{"compound": "Ag₂Ba₆P", "space_group": "P2₁/c", "method": "r²SCAN", "average volume per atom [A^3/atom]": 47.8}
{"compound": "Co₃MnP₄", "space_group": "Pm", "method": "r²SCAN", "average volume per atom [A^3/atom]": 11.3}
{"compound": "CuICl", "space_group": "P1̄", "method": "r2SCAN+rVV10", "average volume per atom [A^3/atom]": 26.6}
{"compound": "Pd₂LuNaF₈", "space_group": "I422", "method": "r²SCAN", "average volume per atom [A^3/atom]": 12.9}
{"compound": "CdK₂Br₄", "space_group": "P2₁", "method": "r2SCAN+rVV10", "average volume per atom [A^3/atom]": 34.0}
{"compound": "Sr2GaSn", "space_group": "Amm2", "method": "r²SCAN", "average volume per atom [A^3/atom]": 33.0}
{"compound": "V12FePt3", "space_group": "Pmmm", "method": "r²SCAN", "average volume per atom [A^3/atom]": 13.4}
{"compound": "Zn₃Pd₈As₂", "space_group": "Cmmm", "method": "r²SCAN", "average volume per atom [A^3/atom]": 15.6}
{"compound": "IrNiScY", "space_group": "F4̄3m", "method": "r²SCAN", "average volume per atom [A^3/atom]": 17.9}
{"compound": "Cu₂HoGe₂", "space_group": "I4/mmm", "method": "r²SCAN", "average volume per atom [A^3/atom]": 16.5}
{"compound": "LiPb2OsO6", "space_group": "I4/m", "method": "r²SCAN", "average volume per atom [A^3/atom]": 12.4}
{"compound": "Cs₂B₁₂Cl₁₂", "space_group": "R3̄", "method": "r²SCAN", "average volume per atom [A^3/atom]": 23.5}
{"compound": "RhNi₂Fe", "space_group": "I4̄m2", "method": "r²SCAN", "average volume per atom [A^3/atom]": 11.9}
{"compound": "Ce2HfTaN5", "space_group": "Cmc21", "method": "r²SCAN", "average volume per atom [A^3/atom]": 13.8}
{"compound": "C14H10CuO4", "space_group": "P21/c", "method": "r2SCAN+rVV10", "average volume per atom [A^3/atom]": 9.7}
{"compound": "WO(P2O7)", "space_group": "P21/c", "method": "r²SCAN", "average volume per atom [A^3/atom]": 14.7}
{"compound": "GaNi₂Ca₂", "space_group": "C2/c", "method": "r²SCAN", "average volume per atom [A^3/atom]": 19.0}
{"compound": "MnBr₂·4H₂O", "space_group": "P2₁/c", "method": "r2SCAN+U+rVV10", "average volume per atom [A^3/atom]": 11.2}
{"compound": "Ce2Co3Si5", "space_group": "Ibam", "method": "r²SCAN", "average volume per atom [A^3/atom]": 15.1}
{"compound": "ZrNp₂Tl₂Se₆", "space_group": "C2/m", "method": "r2SCAN+rVV10", "average volume per atom [A^3/atom]": 30.5}
{"compound": "C₁₂H₈N₂O₆S", "space_group": "Pmn2₁", "method": "r2SCAN+rVV10", "average volume per atom [A^3/atom]": 10.4}
{"compound": "CrFe2SnC", "space_group": "C2/m", "method": "r²SCAN", "average volume per atom [A^3/atom]": 12.7}
{"compound": "Cu₆SrSi₂", "space_group": "P4/mmm", "method": "r²SCAN", "average volume per atom [A^3/atom]": 14.7}
{"compound": "Zn₂RuLa", "space_group": "P2₁/m", "method": "r²SCAN", "average volume per atom [A^3/atom]": 19.2}
{"compound": "Rb₂CsTe₂", "space_group": "Cmcm", "method": "r2SCAN+rVV10", "average volume per atom [A^3/atom]": 48.2}
{"compound": "MgCa₂Si₂", "space_group": "C2/m", "method": "r²SCAN", "average volume per atom [A^3/atom]": 23.4}
{"compound": "Zn₃Sc", "space_group": "P6₃/mmc", "method": "r²SCAN", "average volume per atom [A^3/atom]": 16.1}
{"compound": "Sc2RuIn", "space_group": "P4/mmm", "method": "r²SCAN", "average volume per atom [A^3/atom]": 19.3, "measured": "volume 19.23 Å³/atom (293 K, diffraction)"}
{"compound": "La2Ni4AuAs3", "space_group": "P-4m2", "method": "r²SCAN", "average volume per atom [A^3/atom]": 17.4}
{"compound": "U₂AgTl₂Se₆", "space_group": "C2/m", "method": "r2SCAN+rVV10", "average volume per atom [A^3/atom]": 30.1}
{"compound": "Zn₃Mg₂", "space_group": "Fdd2", "method": "r²SCAN", "average volume per atom [A^3/atom]": 17.5}
{"compound": "TlBiSe₂O₈", "space_group": "R3̄", "method": "r²SCAN", "average volume per atom [A^3/atom]": 16.6}